Calculated properties

Calculations on tetragonal NbTi₃N₄ in P4/mmm with DFT-r2SCAN (remark: without LO-TO splitting) yield a highest phonon wavenumber at q = 0 (without LO–TO splitting) of 593 1/cm.

With DFT-r2SCAN, we obtain for tetragonal MoTaW₂ in P4mm (remark: without LO-TO splitting) a highest phonon wavenumber at q = 0 (without LO–TO splitting) of 252 1/cm.

Calculations on A15 Ta₃Sb with DFT-PBEsol (remark: without LO-TO splitting) yield a highest phonon wavenumber at q = 0 (without LO–TO splitting) of 219 1/cm.

With SevenNet-l3i5 (machine-learned potential), we obtain for rhombohedral ZrNbC in R3m (remark: without LO-TO splitting) a highest phonon wavenumber at q = 0 (without LO–TO splitting) of 517 1/cm.

Calculations on rhombohedral TaWMoC₂ in R3m with PET-OMat-S (machine-learned potential) (remark: without LO-TO splitting) yield a highest phonon wavenumber at q = 0 (without LO–TO splitting) of 637 1/cm.

Calculations on trigonal MoZr₂C₂N in P3m1 with DFT-PBEsol (remark: without LO-TO splitting) yield a highest phonon wavenumber at q = 0 (without LO–TO splitting) of 610 1/cm.

Calculations on tetragonal KLiTe in P4/nmm (under an applied pressure of 1 GPa) with DFT-PBEsol (remark: without LO-TO splitting) yield a highest phonon wavenumber at q = 0 (without LO–TO splitting) of 352 1/cm.

With PET-OMAD-S (machine-learned potential), we obtain for tetragonal ordered Ga₀.₂₅Al₀.₇₅N in P4̄m2 (remark: without LO-TO splitting) a highest phonon wavenumber at q = 0 (without LO–TO splitting) of 803 1/cm.

With PET-OMAD-S (machine-learned potential), we obtain for rhombohedral K₄HgP₂ in R3̄m (remark: without LO-TO splitting) a highest phonon wavenumber at q = 0 (without LO–TO splitting) of 327 1/cm. In the lab, it shows a highest zone-centre phonon of 341 cm⁻¹ (powder, far-infrared absorption).

Calculations on cubic VZn₃ in Pm3̄m with DFT (LDA) (remark: without LO-TO splitting) yield a highest phonon wavenumber at q = 0 (without LO–TO splitting) of 288 1/cm.

Calculations on cubic LiI (lithium iodide) in Fm3̄m (under uniaxial strain of +2% in the [001] direction, other dimensions fixed) with DFT-PBE (remark: without LO-TO splitting) yield a highest phonon wavenumber at q = 0 (without LO–TO splitting) of 109 1/cm. As measured, LiI (Fm-3m) has a highest zone-centre phonon of 144 cm⁻¹ (film, far-infrared transmission).

With DFT-PBEsol, we obtain for trigonal Mo₂TaC₂N in P3̄m1 (remark: without LO-TO splitting) a highest phonon wavenumber at q = 0 (without LO–TO splitting) of 695 1/cm.

With DFT-r2SCAN, we obtain for rhombohedral TaGeC₂ in R3m (remark: without LO-TO splitting) a highest phonon wavenumber at q = 0 (without LO–TO splitting) of 635 1/cm.

With non-SCC DFTB (tight binding), we obtain for wurtzite boron nitride (ε_biax = -2% in the (101̄0) plane) (remark: without LO-TO splitting) a highest phonon wavenumber at q = 0 (without LO–TO splitting) of 1010 1/cm. When unstrained BN (hexagonal, AA' stacking, P63/mmc) is measured, the highest zone-centre phonon is 1366 cm⁻¹ (Raman spectroscopy).

With DFT-PBEsol, we obtain for orthorhombic ordered Si₀.₅Ge₀.₅ in Imm2 (remark: without LO-TO splitting) a highest phonon wavenumber at q = 0 (without LO–TO splitting) of 457 1/cm. In experiments on Si0.5Ge0.5 (diamond-type random alloy, Fd-3m), the highest zone-centre phonon is 490 cm⁻¹ (film, 300 K, Raman scattering).

Calculations on Cu3TaSe4 in P-43m (on the lattice of Cu3VSe4) with DFT-PBEsol (remark: without LO-TO splitting) yield a highest phonon wavenumber at q = 0 (without LO–TO splitting) of 283 1/cm.

With DFT-PBEsol, we obtain for Li2O in Fm-3m (remark: without LO-TO splitting) a highest phonon wavenumber at q = 0 (without LO–TO splitting) of 539 1/cm. Measurements on Li2O (Fm-3m) find a highest zone-centre phonon of 520 cm⁻¹ (antifluorite, powder, Raman spectroscopy).

Calculations on tetragonal Pb₂SnSe₂Te in I4/mmm with PET-MAD-S 1.6 (machine-learned potential) (remark: without LO-TO splitting) yield a highest phonon wavenumber at q = 0 (without LO–TO splitting) of 109 1/cm.

Calculations on rock salt scandium monosulfide in Fm3̄m (under an applied pressure of 8 GPa) with DFT-r2SCAN (remark: without LO-TO splitting) yield a highest phonon wavenumber at q = 0 (without LO–TO splitting) of 358 1/cm.

Calculations on TaTiC in P3m1 with DFT-PBEsol (remark: without LO-TO splitting) yield a highest phonon wavenumber at q = 0 (without LO–TO splitting) of 645 1/cm.

With DFT-PBEsol, we obtain for 2H-CuGaO2 in P63/mmc (remark: without LO-TO splitting) a highest phonon wavenumber at q = 0 (without LO–TO splitting) of 750 1/cm. When CuGaO2 (rhombohedral delafossite, R-3m) is measured, the highest zone-centre phonon is 729 cm⁻¹ (Raman spectroscopy).

With DFT-PBEsol, we obtain for alpha-scandium (remark: without LO-TO splitting) a highest phonon wavenumber at q = 0 (without LO–TO splitting) of 235 1/cm. In experiments on Sc (P63/mmc), the highest zone-centre phonon is 230.5 cm⁻¹ (inelastic neutron scattering).

With DFT-PBEsol, we obtain for rock-salt TaC in Fm-3m (remark: without LO-TO splitting) a highest phonon wavenumber at q = 0 (without LO–TO splitting) of 566 1/cm.

Calculations on tetragonal ordered AlAs₀.₅Sb₀.₅ in P4̄m2 (ε_biax = -1% in the (001) plane) with DFT-PBE (remark: without LO-TO splitting) yield a highest phonon wavenumber at q = 0 (without LO–TO splitting) of 358 1/cm.